Computed values

Experiment gives O3Y2 (bixbyite, Ia-3) at ambient pressure a = 10.604 Å and a density of 5.04 g/cm³. Calculations on cubic O3Y2 (space group Ia-3, cubic) (under 8 GPa) with PBEsol yield a unit-cell edge length a of 10.37 Å, a ρ_calc of 5.375 g/cm³, an average distance from each atom to its closest neighbor of 2.199 Å, a minimum distance from Y to its nearest neighbors of 2.195 Å, a distance from yttrium to the furthest atom in its first coordination sphere of 2.295 Å and a volumetric change of -4.718 %.
Calculations on CuNi (space group P-6m2, hexagonal) with EAM (force field) yield a cell volume per atom of 11.5 Å3/atom.
With CHGNet 0.3.0 (machine-learned potential), we obtain for CuMnRbS2 (space group I-4m2, tetragonal) (-4.5% (001) biaxial strain) a ΔE vs. the undeformed cell of 7.211 meV atom⁻¹ and a mean in-plane normal stress in the tension-positive convention of -1.189 GPa.
Calculations on Ta2CrN3 (space group P-62m) (at 6 GPa) with PBEsol yield a unit-cell edge length a of 5.026 Å, a length of lattice vector c of 2.861 Å, a ρ_calc of 12.10 g/cm³, an average distance from each atom to its closest neighbor of 1.968 Å, a minimum distance from Cr to its nearest neighbors of 1.887 Å and a distance from chromium to the furthest atom in its first coordination sphere of 1.887 Å.
Calculations on FeNiB (space group Ima2) (-1.2% uniaxial strain along [010]) with PBEsol yield a cell volume per atom of 8.6 Å3/atom.
With PBEsol, we obtain for Cd2HgS2Se (space group P3m1, trigonal) (-2.4% (0001) biaxial strain) a cell volume per atom of 25.4 Å3/atom.
Calculations on Cd3Hg3SSe5 (space group P3m1, trigonal) with SevenNet-l3i5+D3(BJ) (machine-learned potential) yield a C44 of 9.64 GPa, a Voigt-Reuss-Hill Poisson ratio ν_VRH of 0.397, a polycrystalline P-wave velocity of 3.136 km/s, a polycrystalline transverse sound velocity of 1.295 km/s and a Debye temperature ΘD from the average sound velocity of 142.7 K.
With SevenNet-l3i5 (machine-learned potential), we obtain for In6LaSc (space group P4/mmm, tetragonal) (remark: without LO-TO splitting) a highest optical phonon frequency at Γ of 130 cm⁻¹.
Calculations on ordered Cd0.2Zn0.8O (space group R3m, rhombohedral) with SevenNet-0 (machine-learned potential) yield a C44 of 24.42 GPa, a Voigt-Reuss-Hill Poisson ratio ν_VRH of 0.383, a polycrystalline P-wave velocity of 5.314 km/s, a polycrystalline transverse sound velocity of 2.318 km/s and a Debye temperature ΘD from the average sound velocity of 329.3 K.
As measured, BFe (Pnma) has a volume of 8.23 Å³/atom (300 K, diffraction). With PBE, we obtain for beta-BFe (ferromagnetic order) a cell volume per atom of 8.0 Å3/atom.
With rSCAN, we obtain for a freestanding sheet of AlBP2 an electron affinity χ of 3.62 eV.
With PBE, we obtain for W5Ge3 (space group I4/mcm) (remark: doubtful: the average over energy may be far from the value at the Fermi level itself, and can even change the other way) a density of states within about 0.4 eV of the Fermi energy of 0.621 states/eV per atom.
With PET-OMAD-S+D3(BJ) (machine-learned potential), we obtain for In2TeSe (space group R3m) a cell volume per atom of 29.9 Å3/atom.
With PW91, we obtain for AlAsInP (space group Pmm2, orthorhombic) a cell volume per atom of 24.8 Å3/atom.
Calculations on TiSnSe4 (space group P2/m) (-2% biaxial strain in the (100) plane) with optB88-vdW yield a calculated energy gap of 0.00 eV.
Calculations on Cl6MnPb (space group Pmma, orthorhombic) with r2SCAN yield a magnetization M of 0.49 Bohr magnetons per atom.